Formula  Symmetry  System  experiment  Method  Remark  Result
ordered Hf₀.₅Ti₀.₅SnS₄  C2/m  neutral hafnium-on-tin antisite, periodic cell with 24 atoms  -  DFT (PBE)  -  mean outward shift of the defect site's first shell of neighbours -0.033 Å; largest shift of a host atom 0.131 Å
PdPt  P4/nmm  (100) surface, 6.9 Å film  -  DFT (PBE)  -  work function 4.83 eV
ordered Si₀.₇₅Ge₀.₂₅O₂  C2  neutral vacant silicon site (site 2 of 2), periodic cell with 24 atoms  -  RPBE  -  net spin moment of the cell 4 μB; largest spin moment on one atom 0.555 μB
LuNi2B2C  I4/mmm  (100) surface, 3.4 Å film  -  DFT-LDA  -  mean distance to the nearest neighbour 1.779 Å; distance between the film's outermost nuclei 2.027 Å; shortest distance between two atoms 1.468 Å
AgCuBr₂  R3m  -  -  DFT (PBE)  -  computed smallest direct gap 0.370 eV
B3 zinc(II) oxide  -  (110)-oriented surface, 8.2 Å thick film  ZnO (P63mc): electron affinity 4.35 eV (approximate)  PBE0@PBE  -  electron affinity 4.34 eV
ZrSnTe₄  P2/m  -  -  LDA (VWN)  -  computed band gap 0.00 eV
AuScO2  P63/mmc  -  -  WC  -  computed smallest direct gap 2.036 eV
LaRhGe₃  I4mm  (100)-oriented surface, 6.6 Å thick film  -  r2SCAN meta-GGA  -  surface energy 1.03 J/m2
MoPBr  P6₃mc  sheet, 2-layer  -  PBE+D3(BJ)  doubtful  work function 3.36 eV
Na2CdPb  F-43m  (110) surface, 8.0 Å film  -  DFT (PBE)  -  density of states within about 0.2 eV of the Fermi level 0.512 states/eV per atom
NbMo2CN2  P3m1  neutral H interstitial, 24-atom cell  -  DFT (PBEsol)  -  density of states within about 0.4 eV of the Fermi level 0.330 states/eV per atom
Nb₄AlTe₈  F4̄3m  -  -  DFT (PBE)  -  volume 27.5 Å³/atom
D8₈ Mn₅Si₃  -  cobalt substituting for manganese (8-fold site), with 10% cobalt  -  DFT (PBE)  -  density of states within about 0.4 eV of the Fermi level 0.948 states/eV per atom; spin polarisation near the Fermi level -20.79 %; net spin moment of the cell 19.26 μB; largest spin moment on one atom 2.689 μB
Zn8Se2TeS5  Pm  -  -  Stillinger-Weber (force field)  -  bulk modulus 85 GPa
Ga₂AlNAs₂  I4̄m2  -  -  PET-MAD-S 1.6 (machine-learned potential)  -  volume 18.5 Å³/atom
LaOI (lanthanum oxyiodide)  P4/nmm  neutral lithium in an interstitial position, 24-atom supercell, referenced to the pure elements  -  DFT (PBE)  doubtful: it includes the strain energy of another functional's geometry  defect formation energy 1.14 eV
Al₄SiO₈  C2/m  -  -  DFT (PBEsol)  -  lattice constant a 11.79 Å; lattice constant b 2.865 Å; lattice constant c 9.052 Å
ordered Mg₀.₇₅Zn₀.₂₅Sn₀.₅Si₀.₅O₃  R3  -  -  DFT (PBEsol)  doubtful  hole mass (harmonic mean over directions) 3.140 m_e
In₂AlP₂Sb  I4̄m2  lead substituting for indium, on 1 of 10 sublattice sites  -  HSE06+D3(BJ)  -  computed gap between filled and empty levels 0.138 eV; largest spin moment on one atom 0.077 μB
tetragonal germanium arsenide  -  (100)-oriented surface, 13.1 Å thick film  bulk GeAs (monoclinic layered, C2/m): band gap 0.8 eV (single crystal, 77 K, scanning tunnelling spectroscopy)  AM05  -  computed band gap 0.00 eV
ordered NbSe₁.₂₅S₀.₇₅  -  sheet  -  rSCAN  -  density of states within about 0.4 eV of the Fermi level 0.611 states/eV per atom
In₂GaTe₃  P3̄m1  germanium substituting for gallium, on 1 of 4 sublattice sites  -  WC  -  density of states within about 0.4 eV of the Fermi level 0.442 states/eV per atom
ordered Mo₀.₂₅W₀.₇₅Te₂  Pm  neutral vacant tungsten site (site 1 of 3), periodic cell with 24 atoms  -  PBE+D3(BJ)  -  density of states within about 0.4 eV of the Fermi level 0.463 states/eV per atom
AlB₅O  C2/m  -  -  MACE-MPA-0 (machine-learned potential)  -  bulk modulus 186 GPa
Ga₃NPAs  Cm  (010)-oriented surface, 3.7 Å thick film  -  r2SCAN+D3(BJ)  -  ionization energy 5.82 eV
PtPd₂Bi₃  R3̄c  (112̄0)-oriented surface, 11.2 Å thick film  -  DFT (PBEsol)  -  computed band gap 0.00 eV
La₄BiSb  I4mm  -  -  SevenNet-0 (machine-learned potential)  without LO-TO splitting  top optical phonon 107 cm-1
BaPtSi  -  (001) film, film thickness ~10 Å, plane indexed on the ordered lattice, Ge replacing the outermost Pt atoms  -  DFT (PBEsol)  -  mean distance to the nearest neighbour 2.634 Å; height between the outermost atoms 8.805 Å; distance from a replaced site to the nearest atom of the rest of the film 2.366 Å
CdZn3SeSTe2  Cm  -  -  DFT (PBE)  -  bulk modulus 48 GPa
FeSbO4  -  (110) film, about 7 Å thick (on the ordered crystal's own axes)  -  DFT (PBE)  doubtful  net moment 0.39 μB/atom
NaMnSb  P4/nmm  (100)-oriented surface, 6.5 Å thick film  -  DFT (PBEsol)  not the ground state  net moment 0.99 μB/atom